HSE06 predicts that substitutional C on the P site (C_P) in ordered CdSnSb0.5P1.5 (space group C2) (2b site (0, 0.77, 0.5)) has a (−1/0) defect level above the top of the valence band of 0.03 eV and a (−1/0) defect level below the bottom of the conduction band of 0.78 eV.
r2SCAN+rVV10 with HSE06 band edges predicts that antisite As on the S sublattice (As_S) in orpiment (As2S3) (Wyckoff 4e, x = 0.06, y = 0.71, z = 0.12) (remark: further charges may be stable) has a zero-phonon line (ZPL) for hole capture at q = -1 of 1.39 eV, a lattice reorganization energy λ (h⁺ capture, initial q = -1) of 0.23 eV, an average vibrational quantum for hole capture by a center of charge -1 of 26 meV, a lower limit of the Huang-Rhys parameter for hole capture at q = -1 of 9.0, a classical NMP hole-capture barrier (initial charge state -1) of 1.42 eV and a luminescence peak if a centre of charge -1 captures a hole radiatively of 1.15 eV.
r2SCAN with HSE06 band edges gives substitutional N on the O site (N_O) in Li3NbO4 (space group P2/c) (at (x, y, z) = (0.27, 0.39, 0.5), Wyckoff 4g) (remark: further charges may be stable) an unpaired electron number in the q = +3 state of 0.00, an unpaired electron number in the q = +2 state of 1, an unpaired electron number in the q = 0 state of 1 and an unpaired electron number in the q = -1 state of 0.00.
r2SCAN predicts that the O-Ta pair (O_S–Ta_W) in tungstenite (WS2) (space group P6_3/mmc) has a pair binding energy for O_S⁰ + Ta_W⁻¹ -> (O_S-Ta_W)⁻¹ (positive means attraction) of 0.21 eV.
r2SCAN+rVV10 with HSE06 band edges predicts that antisite Te on the Sb sublattice (Te_Sb) in BiSb7Te12 (space group C2/m) (4i position, fractional coordinates 0.39, 0, 0.19) (remark: further charges may be stable) has a zero-phonon line (ZPL) for hole capture at q = -1 of 0.27 eV, a lattice reorganization energy λ (h⁺ capture, initial q = -1) of 0.12 eV, an average vibrational quantum for hole capture by a center of charge -1 of 13 meV, a lower limit of the Huang-Rhys parameter for hole capture at q = -1 of 9.7 and a classical NMP hole-capture barrier (initial charge state -1) of 0.05 eV.
r2SCAN+U predicts that the (010) facet of AgZnNiF6 (space group C2/c) (Zn-terminated, with 2 F and NiF2 beneath, from the bulk band edges) has an electron affinity of 6.43 eV.
r2SCAN with HSE06 band edges gives antisite vanadium on the Sc sublattice in scheelite-type ScVO4 a FWHM at 300 K of the luminescence from hole capture by a centre of charge 0 of 0.52 eV.
r2SCAN gives the (100) facet of melilite-type Na2LiBe2F7 (F-terminated, with BeF beneath, from the bulk band edges) an ionization potential (IP) of 8.88 eV.
r2SCAN with HSE06 band edges gives the P vacancy (V_P) in YPS (space group Pnma) (in the growth limit that most favours this defect) a ΔEf(q = +3) with the Fermi energy at the VBM of 1.42 eV, a ΔEf(q = +2) with the Fermi energy at the VBM of 1.07 eV, a ΔEf(q = +1) with the Fermi energy at the VBM of 0.86 eV, a ΔEf(q = 0) with the Fermi energy at the VBM of 1.18 eV and a ΔEf(q = -1) with the Fermi energy at the VBM of 1.63 eV.
r2SCAN with HSE06 band edges gives the S vacancy (V_S) in ordered Cd0.5Zn0.5S (space group P-4m2) (in the growth limit that most favours this defect) (remark: further charges may be stable) a formation energy with the Fermi level at midgap of 1.35 eV.
r2SCAN+U predicts that the (010) facet of double perovskite Ca2CrTaO6 (terminated by 2 O, with Ca beneath, from the bulk band edges) has an ionization potential (IP) of 5.87 eV.
r2SCAN with HSE06 band edges predicts that substitutional N on the O site (N_O) in Y2O2Te (space group I4/mmm) has a (−1/0) defect level above the top of the valence band of 0.01 eV and a (−1/0) defect level below the bottom of the conduction band of 1.64 eV.
HSE06 gives a random solid solution of Cu2ZnSn0.5Ge0.5S4 (space group Pmn2_1) a calculated bandgap of 1.47 eV. Measurements on undoped Cu2ZnSn0.5Ge0.5S4 (alloy, I-4) find a band gap of 1.9 eV (spectroscopic ellipsometry at room temperature).
r2SCAN+rVV10 gives a small electron polaron in CuPt-ordered InAs0.5P0.5 (remark: no self-trapped carrier was found) a stabilisation energy of the self-trapped state of 0.00 eV.
r2SCAN predicts that the Pd–Zn antisite pair in La6Pd13Zn4 (space group Im-3m) (charge: 0) has a total energy change on exchanging the positions of two nearby atoms of 0.91 eV.
r2SCAN predicts that the (001) facet of Na2S2O7 (space group P-1) (O-terminated, with 2 O beneath) has an ESS − EV (filled surface states) of 0.19 eV and a half the trace of the surface stress tensor (tensile positive) of 0.5 N/m.